DFT results

| compound | symmetry | system | method | V/N [Å³ per atom] | expt. |
|---|---|---|---|---|---|
| Ba2ZnMoO6 (barium zinc molybdenum oxide) | Fm-3m, no. 225 | - | DFT (PBEsol) | 13 | - |
| ordered Zr0.2Hf0.8N | Immm, no. 71 | - | r2SCAN meta-GGA | 12 | - |
| hcp Ru | P63/mmc | at 6 GPa | WC | 13 | Ru (P63/mmc) at ambient pressure: volume 13.57 Å³/atom (diffraction) |
| Sr2SnZrO6 (strontium tin zirconium oxide) | Pmm2, no. 25 | - | DFT (PBEsol) | 14 | - |
| elemental gallium-II | I-43d, no. 220 | - | PET-OMAD-S (machine-learned potential) | 18 | Ga (Cmcm): volume 18.68 Å³/atom (257 K, diffraction) |
| Ga2AlN3 (gallium aluminum nitride) | Cm, no. 8 | +3% strain applied along the [100] axis | DFT (PBEsol) | 11 | - |
| Hf2NbVO8 (hafnium niobium vanadium oxide) | Cmm2, no. 35 | - | PET-OMat-S (machine-learned potential) | 12 | - |
| zinc-blende AlP | F-43m | at 1.5 GPa | WC | 20 | - |
| ordered Zr0.2Ti0.8N | R-3m, no. 166 | +0.8% (0001) biaxial strain | MACE-MPA-0 (machine-learned potential) | 10 | - |
| ordered In0.5Al0.5Sb | R3m, no. 160 | - | DFT (PBE) | 33 | - |
| 1T-SnSSe | - | -2.4% (0001) biaxial strain | PBE+D3(BJ) | 23 | - |
| ordered CdS0.75Te0.25 | Amm2, no. 38 | - | PET-OMat-S (machine-learned potential) | 29 | - |